Computed values

In experiments on InBO3 (R-3c), the volume is 10.36 Å³/atom (296 K, diffraction). We ran GGA-PBE on calcite-type InBO3 and found that its volume is 11.0 Å³/atom. When cubic perovskite SrCoO3 (biaxially strained by -0.5% in the (001) plane) is calculated with GGA-PBEsol, the theoretical band gap is 0.00 eV. When tetragonal Ru2Co2Zn2SiGe [#115] (+6.75% shear, axes [100] and [001]) is calculated with GGA-PBEsol, the energy relative to the unstrained cell is 16.58 meV/atom and the shear stress is 6.665 GPa. When tetragonal BaTiO3 [#99] (ε_[001] = -0.5%, uniaxial) is calculated with GGA-PBE (remark: doubtful), the hole mass (harmonic mean over directions) is 1.268 m_e. We ran GGA-PBE on zinc-blende AlP [F-43m] (+1% biaxial strain in the (001) plane) and found that its volume is 21.4 Å³/atom. We ran DFT-LDA on a 2D slab of W2Te3S (remark: doubtful) and found that its electron affinity is 3.49 eV. We ran optB88-vdW on cubic TeSe [#216] (remark: doubtful: it includes the strain energy of another functional's geometry) and found that its energy of formation is 0.49 eV/atom. When normal spinel Mg2SnO4 is calculated with GGA-PBE (remark: doubtful: it includes the strain energy of another functional's geometry), the energy of formation is -2.28 eV/atom. When tetragonal BiYO2Te [#107] is calculated with SevenNet-l3i5 (machine-learned potential), the lowest optical phonon at the zone centre (negative if imaginary) is 43.57 cm⁻¹. We ran DFT-LDA on BaMgTe2O7 [Ama2] (+3% uniaxial strain along [100]) and found that its theoretical smallest direct gap is 2.016 eV. When Mo4AlC3 [P63/mmc] (-3% uniaxial strain along [11-20]) is calculated with r²SCAN, the density of states within about 0.4 eV of the Fermi level is 0.638 states/eV per atom and the uniaxial stress, positive in tension is -4.938 GPa. We ran PBE+D3(BJ) on MoReS4 [Cm] (+2.4% uniaxial strain along [010]) and found that its density of states within about 0.2 eV of the Fermi level is 0.510 states/eV per atom, its energy relative to the unstrained cell is 4.128 meV/atom and its uniaxial stress, positive in tension is 2.828 GPa.